First-principles data

## ScNi₄Be (space group Cmmm)
DFT (r2SCAN) results
E_f: -0.37 eV per atom

## Th2Ti4H13 (space group R3)
DFT (r2SCAN) results
D_calc: 6.79 g/cm3
energy above the convex hull of competing phases: 38 meV/atom
cohesive energy (E_coh): 3.73 eV per atom
D(E_F): 0.28 per eV per atom

## Y211 (space group Pnma)
DFT (r2SCAN) results
maximum local moment m_max: 0.63 Bohr magnetons
μ_0M: 0.00 T
energetic preference for ferromagnetism over the lowest-lying alternative ordering: -9 meV per magnetic atom
experimental value: ordered moment 0.55 μB (orthorhombic Pnma, for Cu, neutron diffraction)

## TiV3 (space group P4/mmm)
DFT-PBE results
cell volume per atom: 14.4 Å³ per atom